{"formula": "Co3IrAl2Ga2", "sg": "Pmmm", "xc": "PBEsol", "volume per atom [A^3/atom]": 12.0}
{"formula": "CuP2BiSe6", "sg": "R-3", "xc": "r2SCAN+D3(BJ)", "volume per atom [A^3/atom]": 25.1, "experimental value": "CuP2BiSe6 (P-31c): volume = 24.57 Å³/atom (293 K, diffraction)"}
{"formula": "ordered V2Al2.5Ga0.5", "sg": "P-1", "xc": "r2SCAN", "volume per atom [A^3/atom]": 14.3}
{"formula": "NbW2Al", "sg": "Immm", "xc": "HSE06", "volume per atom [A^3/atom]": 15.9}
{"formula": "La2Sb4O8BrCl", "sg": "I4/mmm", "xc": "SevenNet-0+D3(BJ) (machine-learned potential)", "volume per atom [A^3/atom]": 16.7}
{"formula": "AlZrTaO6", "sg": "P42nm", "xc": "r2SCAN+D3(BJ)-ATM", "volume per atom [A^3/atom]": 11.1}
{"formula": "Ag3Zn3In", "sg": "P63/m", "xc": "PBEsol", "volume per atom [A^3/atom]": 16.2}
{"formula": "Cs2NaLiTeSe", "sg": "I212121", "xc": "BEEF-vdW", "volume per atom [A^3/atom]": 36.7}
{"formula": "MgSc4PtCu2", "sg": "R-3m", "xc": "r2SCAN", "volume per atom [A^3/atom]": 18.5}
{"formula": "TlInZrBr6", "sg": "R3", "xc": "r2SCAN+rVV10", "volume per atom [A^3/atom]": 31.9}
{"formula": "K4Au4Se7S", "sg": "Imm2", "xc": "r2SCAN", "volume per atom [A^3/atom]": 27.5}
{"formula": "Ta3VPt4", "sg": "Fmm2", "xc": "HSE06", "volume per atom [A^3/atom]": 15.7}